{"compound": "Ga4PAs3", "space_group": "Fmm2, No. 42", "method": "PBE", "V/N [Å^3/atom]": 23.3}
{"compound": "Cs4Au6S5", "space_group": "P31m", "method": "PBEsol", "V/N [Å^3/atom]": 32.4, "experimental value": "volume 32.04 Å³/atom (diffraction)"}
{"compound": "V2S2SeTe", "space_group": "P3m1", "method": "PBE+D3(BJ)", "V/N [Å^3/atom]": 18.9}
{"compound": "VMo4Si10", "space_group": "I4/mmm, No. 139", "method": "PET-OMAD-S (machine-learned potential)", "V/N [Å^3/atom]": 13.1}
{"compound": "tetragonal lanthanum oxyfluoride", "space_group": "P4/nmm, No. 129", "method": "PBEsol", "V/N [Å^3/atom]": 15.7, "experimental value": "volume 16.32 Å³/atom (diffraction)"}
{"compound": "Fe3CoPt3Ni5", "space_group": "Pmm2, No. 25", "system": "(001) in-plane biaxial strain of +2%", "method": "PBEsol", "V/N [Å^3/atom]": 12.1}
{"compound": "Mo2Ru2CP3", "space_group": "P3m1", "system": "+2.25% biaxial strain in the (0001) plane", "method": "PET-MAD-S 1.6 (machine-learned potential)", "V/N [Å^3/atom]": 13.4}
{"compound": "CoNi4Cu5", "space_group": "P-6m2, No. 187", "system": "(0001) in-plane biaxial strain of +1.5%", "method": "PET-OMat-S (machine-learned potential)", "V/N [Å^3/atom]": 11.5}
{"compound": "HfZr3N4", "space_group": "P4/mmm", "system": "+1.2% biaxial strain in the (001) plane", "method": "PET-MAD-S 1.6 (machine-learned potential)", "V/N [Å^3/atom]": 12.3}
{"compound": "PbAl2ZrO6", "space_group": "P4/mmm, No. 123", "method": "PBEsol", "V/N [Å^3/atom]": 10.2}
{"compound": "Al2PAs", "space_group": "Cm, No. 8", "method": "MACE-MPA-0 (machine-learned potential)", "V/N [Å^3/atom]": 21.9}
{"compound": "Ge5Si7", "space_group": "Pmm2, No. 25", "method": "PBEsol", "V/N [Å^3/atom]": 21.2}
{"compound": "rutile titanium dioxide", "space_group": "P42/mnm, No. 136", "system": "(110) in-plane biaxial strain of -1.2%", "method": "PET-OMat-S (machine-learned potential)", "V/N [Å^3/atom]": 10.5, "experimental value": "unstrained TiO2 (P42/mnm): volume 10.39 Å³/atom (diffraction)"}
{"compound": "Mg6S2SeTe3", "space_group": "Cm, No. 8", "method": "SevenNet-0 (machine-learned potential)", "V/N [Å^3/atom]": 28.9}
{"compound": "In6WO12", "space_group": "R-3", "system": "+0.5% uniaxial strain along [1-100]", "method": "r2SCAN", "V/N [Å^3/atom]": 12.4, "experimental value": "unstrained In6WO12 (R-3): volume 12.19 Å³/atom (diffraction)"}
{"compound": "Sn4Ge4Te9S3", "space_group": "P1, No. 1", "method": "rVV10", "V/N [Å^3/atom]": 32.4}
{"compound": "Ni4In3Si3", "space_group": "Pm, No. 6", "method": "SevenNet-0 (machine-learned potential)", "remark": "doubtful: it relaxed to a cell whose proportions differ from the given one's by over 8%", "V/N [Å^3/atom]": 15.9}
{"compound": "rock-salt quicklime", "space_group": "Fm-3m, No. 225", "system": "(001) in-plane biaxial strain of +2%", "method": "PET-MAD-S 1.6 (machine-learned potential)", "V/N [Å^3/atom]": 14.2, "experimental value": "unstrained CaO (Fm-3m): volume 13.92 Å³/atom (300 K, diffraction)"}
{"compound": "Cu2TaNbO6", "space_group": "R3, No. 146", "method": "MACE-MPA-0 (machine-learned potential)", "remark": "doubtful", "V/N [Å^3/atom]": 11.5}
{"compound": "beta-lithium aluminium hydride", "system": "[001] axis strained uniaxially by -1%", "method": "LAK", "V/N [Å^3/atom]": 9.3, "experimental value": "unstrained LiAlH4 (P21/c): volume 11.47 Å³/atom (diffraction)"}
{"compound": "SrLa2Cu2O6", "space_group": "I4/mmm, No. 139", "system": "[100] axis strained uniaxially by -3%", "method": "PBEsol", "V/N [Å^3/atom]": 12.9}
{"compound": "AgIn", "space_group": "P4/mmm, No. 123", "system": "(100) in-plane biaxial strain of -0.5%", "method": "PBE", "V/N [Å^3/atom]": 21.2}
{"compound": "VCrB7C", "space_group": "Pm, No. 6", "method": "AM05", "V/N [Å^3/atom]": 7.2}
{"compound": "wurtzite InSb", "space_group": "P63mc", "method": "PBE", "V/N [Å^3/atom]": 36.5, "experimental value": "InSb (F-43m): volume 34.12 Å³/atom (diffraction)"}